First-principles data

In the lab, Fe3Al (Fm-3m) shows a formation enthalpy of -78 kJ/mol (assessed experimental data). Within r²SCAN+rVV10, Fe3Al (Fm-3m) (remark: doubtful: it includes the strain energy of another functional's geometry) is found to have a formation energy of -0.13 eV/atom.
Sc4InN5 (I4/m) was studied in PBEsol, where its formation energy equals -1.63 eV/atom.
Al1 B5 N4 P2 (Cm, monoclinic) was studied in PBE+D3(BJ), where its formation energy equals -0.44 eV/atom.
Within SevenNet-l3i5 (machine-learned potential), Mg4 O7 Zn3 (Cm, monoclinic) is found to have a formation energy of -2.11 eV/atom.
TiSi3O8 (R3m) was studied in r2SCAN (remark: doubtful: it includes the strain energy of another functional's geometry), where its formation energy equals -3.05 eV/atom.
Within LDA, Ni3 Ru1 (R-3m, rhombohedral) (remark: doubtful: it includes the strain energy of another functional's geometry) is found to have a formation energy of 0.16 eV/atom.
Within PET-OMAD-S (machine-learned potential), ordered Hf0.5Ti0.5Si0.5Ge0.5 (Pm, monoclinic) is found to have a formation energy of -0.54 eV/atom.
In experiments on In1 S1 (Pnnm), the formation enthalpy is -138.1 kJ/mol (298.15 K). Within LDA, In1 S1 (P63mc, hexagonal) is found to have a formation energy of -0.41 eV/atom.
Cd4 Sc1 (I4/m, tetragonal) was studied in PW91 (remark: doubtful: it includes the strain energy of another functional's geometry), where its formation energy equals -0.10 eV/atom.
Ga2 N1 P1 (R3m, rhombohedral) was studied in PBEsol, where its formation energy equals -0.24 eV/atom.
Ba4PbHf5O15 (P4/mmm) was studied in WC (remark: doubtful: it includes the strain energy of another functional's geometry), where its formation energy equals -3.24 eV/atom.
Within rev-vdW-DF2, an atomically thin sheet of Mo1 Se4 Ta1 is found to have a formation energy of -0.64 eV/atom.